1. BaTa2S6 [C2/m]: HSE E_f -1.2 eV per atom
2. Sr2IrGe [R3m]: MACE-MPA-0 (machine-learned potential) elastic stiffness constant C44 6.14 GPa, ν_VRH 0.334
3. CoNiMn2 [P-6m2], lattice fixed to that of CoNiPt2: HSE net magnetization 2.7 μB/atom
4. Mg2Mn2S3Se [R3m]: rSCAN (remark: not the ground state) computed bandgap energy 1.3 eV
5. Ta2Mn2Cr3Ru [Pmmm], lattice fixed to that of Mn2V2Cr3Ru: LDA computed bandgap energy 0.0 eV
6. TaTi2S2Se4 [Cm], -1% biaxial strain parallel to (001): BEEF-vdW computed bandgap energy 0.0 eV
7. Zr3Si3N8 [R3]: r²SCAN cell parameter a 9.243 angstrom, unit-cell parameter c 6.717 angstrom, crystal density 4.711 g/cc, average nearest-neighbor distance ⟨d_NN⟩ 1.802 angstrom
8. InAl4As4Sb [I-4m2], on the lattice of GaAl4As4Sb: HSE computed direct band gap 1.699 eV
9. GdAg2In [Fm-3m]: GGA-PBEsol cell parameter a 6.922 angstrom, crystal density 9.767 g/cc, average nearest-neighbor distance ⟨d_NN⟩ 2.998 angstrom; vs lab value: a = 6.965 Å (diffraction)
10. In6AlP5Sb2 [R3m]: MACE-MPA-0+D3(BJ) (machine-learned potential) Voigt–Reuss–Hill shear modulus 21.91 GPa, VRH-averaged elastic modulus E 58.81 GPa, elastic stiffness constant C11 97.09 GPa, elastic stiffness constant C12 46.27 GPa, elastic stiffness constant C13 41.75 GPa, elastic stiffness constant C33 104.4 GPa
11. VW3Se8 [Pmm2]: GFN1-xTB (tight binding) average volume per atom 18 Å³ per atom
12. VPtGe [P21/m]: r2SCAN+SOC average DOS within approximately ±0.2 eV of the Fermi level 0.498 states/eV per atom
13. CaLaNi4As4 [P4/mmm]: GGA-PBEsol average DOS within approximately ±0.2 eV of the Fermi level 0.474 states/eV per atom
14. Ti3MoCo2Si3 [Amm2], +2% biaxial strain in (001), no Poisson relaxation: r²SCAN average nearest-neighbor distance ⟨d_NN⟩ 2.444 angstrom, min. Co–1NN distance 2.315 angstrom, longest Co bond length in the first coordination shell 2.415 angstrom
15. V2InO6 [C2/m], +0.75% biaxial strain parallel to (001): r²SCAN average volume per atom 12 Å³ per atom
16. LiSmAg2P2 [P-3m1]: r2SCAN+SOC average DOS within approximately ±0.2 eV of the Fermi level 0.722 states/eV per atom, largest local magnetic moment (spin contribution) 5.164 μB, maximum absolute m_orb over all atomic sites 0.953 μB
17. Zr2TiCu3 [P4/mmm]: SevenNet-l3i5 (machine-learned potential) elastic stiffness constant C44 46.56 GPa, ν_VRH 0.386, isotropic aggregate V_P 4.791 km/s, speed of sound (shear waves, polycrystal) 2.063 km/s, θ_D from elastic constants 272.1 K
18. Pb2ZrSnO6 [P4mm], lattice fixed to that of Pb2ZrTiO6: HSEsol computed bandgap energy 3.4 eV
19. Ca2MnGeSi2 [Fddd]: GGA-PBE net magnetization 0.6 μB/atom
20. InCuS2 [R-3m]: MACE-MPA-0+D3(BJ) (machine-learned potential) (remark: without LO-TO splitting) highest phonon wavenumber at q = 0 (without LO–TO splitting) 440 1/cm; vs lab value: InCuS2 (I-42d): highest zone-centre phonon 328 cm⁻¹ (infrared spectroscopy)
21. LiAg3HfTe4 [P-43m]: GGA-PBEsol E_f -0.5 eV per atom
22. La3SnO2 [I4/mmm]: MACE-MPA-0 (machine-learned potential) minimum optical phonon frequency ω_min at the Γ point (imaginary modes negative) 43.91 1/cm
23. HfMoCo2Si4 [Pmmm]: r²SCAN average DOS within approximately ±0.2 eV of the Fermi level 0.504 states/eV per atom
24. Ni5Cu2Au2 [Immm], -2% biaxial strain parallel to (001): PET-OMat-S (machine-learned potential) strain energy 8.203 meV atom⁻¹, mean in-plane stress (negative in compression) -5.174 GPa
25. Pb3SiO5 [I4/mcm], on the lattice of Ba3SiO5: LDA computed direct band gap 1.825 eV
26. NaReF6 [Fm-3m]: GGA-PBEsol net magnetization 0.2 μB/atom
27. Mn2Pd4InPb [R-3m]: PBEsol+DMFT maximum PM-phase persistent d-shell moment 4.020 μB, max. instantaneous d moment 4.095 μB
28. wurtzite AlAs [P63mc], -2% uniaxial strain along [0001]: rSCAN average volume per atom 23 Å³ per atom; vs lab value: unstrained AlAs (F-43m): volume 22.67 Å³/atom (diffraction)
29. C26H12F2N2O4 [P21/c], pressurized to 1 GPa: HISS computed bandgap energy 2.6 eV
30. TiSHCl [R3m], -1.6% biaxial strain parallel to (0001): B1WC computed direct band gap 2.576 eV
31. MoVSi [Pnma]: GGA-PBEsol bulk modulus B_0 231 GPa
32. TiO2 (titania) [P6222], initialized in the P6222 phase: r²SCAN average volume per atom 20 Å³ per atom; vs lab value: TiO2 (P42/mnm): volume 10.39 Å³/atom (diffraction)